| Crystal | Symmetry | Case | Method | Remark | Result | expt. |
|---|---|---|---|---|---|---|
| Ga3Al2P2Sb3 | Imm2, no. 44 | - | GGA-PBEsol | doubtful: the gap is so narrow that the bands may be inverted | effective mass of electrons 0.07 m_0 | - |
| hP12-WB2 | P63/mmc, no. 194 | -1.6% (10-10) biaxial strain | SCAN | - | computed band-gap energy 0.00 eV | unstrained WB2 (P63/mmc): band gap 0 eV (metallic, no gap) |
| InAg7O4 | R-3m | - | mBJ | - | effective mass of electrons 0.45 m_0 | - |
| orthorhombic Ti3Sn | - | uniaxial strain ε = +2% along [010] | LAK | - | computed band-gap energy 0.00 eV | - |
| HfSe2 | - | 2D sheet, uniaxial strain εyy = +1.6%, y in-plane and ⊥ shortest lattice vector | DFT-LDA | without LO-TO splitting | highest phonon wavenumber at q = 0 (without LO–TO splitting) 225 cm^-1 | - |
| K4ZnAs2 | R-3m | - | GGA-PBEsol | without LO-TO splitting | highest phonon wavenumber at q = 0 (without LO–TO splitting) 324 cm^-1 | - |
| TiTaNi2Al4 | Pmm2, no. 25 | +0.75% shear deformation between [001] and [010] | revTPSS | - | N(EF) 0.648 states/eV per atom | - |
| TaN | P63/mmc, no. 194 | keeping the TcN lattice | r²SCAN | - | D(E) averaged from about 0.2 eV below to about 0.2 eV above EF 0.223 states/eV per atom; average Fermi velocity 5.412 10⁵ m/s | - |
| La5YO9 | Cm, no. 8 | -3.6% equibiaxial strain in (010), other strain components zero | GGA-PBEsol | - | mean NN distance 2.305 Å; shortest O–neighbor distance in the first coordination shell 2.182 Å; maximum first-shell O–neighbour separation r_max 3.084 Å | - |
| Ba2ZrTiO6 | P4mm, no. 99 | initial symmetry: Cm (No. 8) | GW (G0W0 from PBE) | - | computed band-gap energy 3.92 eV | Ba2ZrTiO6 (alloy, Pm-3m): band gap 3.3 eV (diffuse reflectance) |
| SbGaS3 | R3c, no. 161 | at 0.5 GPa | PET-OMAD-S (machine-learned potential) | - | stiffness matrix element C11 87.28 GPa; stiffness matrix element C12 71.14 GPa; stiffness matrix element C13 29.48 GPa; stiffness matrix element C33 68.97 GPa; stiffness matrix element C44 8.27 GPa | - |
| Cd5SSe2Te2 | R3m, no. 160 | -3% (0001) biaxial strain | GGA-PBE | - | cell parameter a 4.332 Å; length of lattice vector c 56.10 Å; mass density 5.504 g/cm³; mean NN distance 2.664 Å; shortest Se–neighbor distance in the first coordination shell 2.660 Å; maximum first-shell Se–neighbour separation r_max 2.677 Å | - |
| Ta2WPtSi4 | Pm, no. 6 | uniaxial strain ε = +1.5% along [010] | PET-OMAD-S (machine-learned potential) | - | volume 14.8 Å³/atom | - |
| MoCoSi | F-43m, no. 216 | - | optB88-vdW | - | volume 14.3 Å³/atom | - |
| WSeTe | P63mc, no. 186 | - | DFT-LDA | - | computed band-gap energy 0.70 eV | - |
| SrCuSb | P63/mmc | -2% uniaxial strain along [0001] | GGA-PBE | - | D(E) averaged from about 0.2 eV below to about 0.2 eV above EF 0.051 states/eV per atom; E_strained − E_unstrained 1.744 meV/atom; uniaxial stress (+ tensile, − compressive) -1.087 GPa | - |
| PdZnPb2O6 | R3, no. 146 | - | SevenNet-0 (machine-learned potential) | - | min. optical phonon freq. at Γ (imag. as negative) 56.81 cm^-1 | - |
| LiLaMgAs2 | Pmmm, no. 47 | at 5 GPa | GGA-PBEsol | - | volume 19.4 Å³/atom | - |
| 4H-SiC | - | +2% (11-20) biaxial strain | GFN1-xTB (tight binding) | - | hole effective mass mh* harmonically averaged over directions 0.985 m_0; E_strained − E_unstrained 12.48 meV/atom; avg. in-plane stress (+ = tension) 8.659 GPa | unstrained SiC (4H, P63mc): hole mass 1 m_e (density-of-states) |
| Pt3NiTi2Si2 | Pm, no. 6 | - | GGA-PBE | - | average distance from the Ti site to its first coordination shell 2.745 Å | - |
| MgCdBr4 | - | 2D sheet | GGA-PBE | - | electron affinity 3.48 eV | - |
| RuB4 | Pnnm | - | GGA-PBE | - | D(E) averaged from about 0.2 eV below to about 0.2 eV above EF 0.241 states/eV per atom | - |
| Zn2SSe | R3m, no. 160 | - | GGA-PBEsol | - | static dielectric constant ε0 9.6 | - |
| HoRu2Sn2 | I4/mmm, no. 139 | - | PET-OMat-S (machine-learned potential) | - | stiffness matrix element C44 15.90 GPa | - |
| LiAuTa2O6 | R3, no. 146 | keeping the LiAgTa2O6 lattice | HSE03 | - | computed band-gap energy 2.74 eV | - |
| PbMgS2 | I4/mcm, no. 140 | - | GGA-PBE | - | volume 22.3 Å³/atom | - |
| monteponite (CdO) | - | - | r²SCAN | - | volume 13.2 Å³/atom | volume 12.94 Å³/atom (diffraction) |
| Ti3CuAl2 | P2/m, no. 10 | +2.25% shear deformation between [001] and [010] | EAM (force field) | - | E_strained − E_unstrained 0.722 meV/atom; shear stress 0.622 GPa | - |
| cinnabar HgTe | - | - | GW (G0W0 from PBE) | - | computed band-gap energy 0.64 eV | HgTe (phase not stated): band gap 0.0 eV (zero-gap material) |
| NbCl5 | Cmcm | - | PET-OMat-S (machine-learned potential) | doubtful: it includes the strain energy of another functional's geometry | formation energy from the elements -1.02 eV atom⁻¹ | NbCl5 (monoclinic, C2/m): formation enthalpy -797.5 kJ/mol (298 K) |
| Zn6Sb3As | R-3m, no. 166 | - | r²SCAN | - | D(E) averaged from about 0.2 eV below to about 0.2 eV above EF 0.267 states/eV per atom | - |
| HfMoN2 | P-6m2, no. 187 | -1.5% (0001) biaxial strain | PET-OMAD-S (machine-learned potential) | - | volume 12.1 Å³/atom | - |